| compound | symmetry | system | theory | remark | result | expt. |
|---|---|---|---|---|---|---|
| tetragonal Ti4Ir5Ni | P4/mmm, #123 | - | PBEsol | doubtful | net magnetization 0.01 μB/atom | - |
| cubic MoO2 | Fm-3m, #225 | - | LDA | doubtful: it includes the strain energy of another functional's geometry | ΔHf -2.11 eV atom⁻¹ | MoO2 (P21/c): formation enthalpy = -140 kcal/mol, or -2.02 eV/atom |
| orthorhombic Mn2Au | Cmcm, #63 | - | PET-OMat-S (machine-learned potential) | doubtful: it relaxed to a cell whose proportions differ from the given one's by over 8% | ΔHf 0.14 eV atom⁻¹ | - |
| Ge2SeTe | Cm | - | r²SCAN | - | volume 25.8 Å³/atom | - |
| rock-salt LuS | - | - | PBEsol | - | crystallographic density Dx 9.197 g/cc; mean NN distance 2.654 Å; a 5.308 Å; average Lu-site bond length (6 nearest neighbors) 2.654 Å | a = 5.35 Å (cubic) |
| In2GaPAs2 | Cm | -1% uniaxial strain along [001] | MACE-MPA-0 (machine-learned potential) | - | volume 26.5 Å³/atom | - |
| CuGaAsCl | I212121 | -0.8% biaxial strain in the (100) plane | HSE06 | - | calculated energy band gap 1.25 eV | - |
| orthorhombic CsYCdSe3 | Cmcm, #63 | - | PBEsol | - | maximum first-shell bond length around cadmium 2.660 Å | - |
| monoclinic WP2 | C2/m, #12 | -2% (100) biaxial strain | PET-OMat-S (machine-learned potential) | - | E(ε) − E(0) 12.16 meV per atom; mean in-plane stress σ∥ (positive = tensile) -6.770 GPa | - |
| rhombohedral Sn2Si5C2Ge5 | R3m, #160 | -1% strain applied along the [0001] axis | PBE | - | volume 20.3 Å³/atom | - |
| rhombohedral HfSiC2 | R3m, #160 | - | GW (G0W0 from PBE) | - | calculated Eg^dir 1.693 eV | - |
| rhombohedral Hf2GeSn | R3m, #160 | - | PET-OMat-S (machine-learned potential) | - | volume 22.7 Å³/atom | - |
| GaN | - | +1% strain applied along the [11-20] axis | Tersoff (force field) | without LO-TO splitting | highest optical phonon frequency at Γ 784 cm^-1 | unstrained GaN (P63mc): highest zone-centre phonon = 692 cm⁻¹ (300 K, inelastic x-ray scattering) |
| tetragonal Co6Zn2BN | P4/mmm, #123 | - | MACE-MPA-0 (machine-learned potential) | - | Hill shear modulus 84.80 GPa; VRH-averaged elastic modulus E 223.1 GPa; elastic stiffness c11 359.5 GPa; elastic stiffness c12 120.7 GPa; elastic stiffness c13 125.7 GPa; elastic stiffness c33 352.3 GPa | - |
| AuBS2 | I-42d | - | PBE | doubtful | average Au-site bond length (4 nearest neighbors) 2.509 Å | - |
| IrRhPd2 | C2/m | - | MACE-MPA-0 (machine-learned potential) | - | lowest zone-center optical phonon frequency (negative if imaginary) 98.93 cm^-1 | - |
| rhombohedral Li2SbTaO6 | R3, #146 | - | MACE-MPA-0+D3(BJ) (machine-learned potential) | - | elastic stiffness c44 20.75 GPa; Hill-averaged Poisson ratio 0.294; longitudinal wave speed cL in a polycrystal 4.673 km s⁻¹; isotropic aggregate VS 2.523 km s⁻¹; θD from elastic constants 374.9 K | - |
| monoclinic CuNi3Sn2Bi | Cm, #8 | +2% strain applied along the [001] axis | PBEsol | - | calculated energy band gap 0.00 eV | - |
| tetragonal Ba3HfSn2O9 | P4/mmm, #123 | -2% (001) biaxial strain | r²SCAN | - | lattice strain perpendicular to the (001) planes 1.258 % | - |
| 2H-SiGe | - | +1.2% strain applied along the [11-20] axis | LDA | without LO-TO splitting | highest optical phonon frequency at Γ 412 cm^-1 | Si0.5Ge0.5 (diamond-type random alloy, Fd-3m): highest zone-centre phonon = 490 cm⁻¹ (film, 300 K, Raman scattering) |
| rhombohedral NaLiTa2O6 | R3, #146 | - | vdW-DF | doubtful: it includes the strain energy of another functional's geometry | ΔHf -2.90 eV atom⁻¹ | - |
| orthorhombic WO3 | Cmcm, #63 | - | PBE | - | volume 14.1 Å³/atom | WO3 (P21/c): volume = 13.24 Å³/atom (diffraction) |
| hexagonal LaGe2 | P6/mmm, #191 | - | r²SCAN | - | volume 24.2 Å³/atom | - |
| orthorhombic Sc3YAl2N6 | Pmm2, #25 | - | r²SCAN | - | orientationally averaged effective hole mass (harmonic average) 0.396 m₀ | - |
| monoclinic In2Al2N3As | Cm, #8 | +2.4% strain applied along the [010] axis | LDA | - | volume 15.1 Å³/atom | - |
| γ-Li3AsO4 | Pnma, #62 | +0.75% (001) biaxial strain | PBE | - | a 10.97 Å; cell length b 6.390 Å; cell parameter along the c axis 5.117 Å; crystallographic density Dx 2.957 g/cc; mean NN distance 1.817 Å; shortest As–X distance (X in the first shell) 1.721 Å | Li3AsO4 (Pnma): a = 10.76 Å (X-ray powder diffraction, on the paper's own axes); unstrained Li3AsO4 (orthorhombic, Pnma): density = 3.07 g/cm³ |
| LaAgO2 | R-3m | - | SevenNet-l3i5 (machine-learned potential) | - | volume 19.8 Å³/atom | - |
| orthorhombic TaNbP2 | Imm2, #44 | sheared by +1.5% between the [010] and [001] axes | PET-OMAD-S (machine-learned potential) | - | E(ε) − E(0) 1.141 meV per atom; shear stress τ 1.517 GPa | - |
| beta-InSe | - | - | PBE+D3(BJ) | - | volume 29.5 Å³/atom | - |
| orthorhombic InLiTe | Pnma, #62 | - | PET-OMat-S (machine-learned potential) | - | volume 27.9 Å³/atom | - |
| tetragonal Sr2B2CrO7 | P-42_1m, #113 | - | PBE+U | - | volume 12.1 Å³/atom | - |
| chalcopyrite AgGaTe2 | - | - | r²SCAN | - | a 6.356 Å; cell parameter along the c axis 12.14 Å; crystallographic density Dx 5.863 g/cc; mean NN distance 2.678 Å | a = 6.301, c = 11.96 Å (chalcopyrite, 298 K), density = 6.05 g/cm³ (chalcopyrite, X-ray) |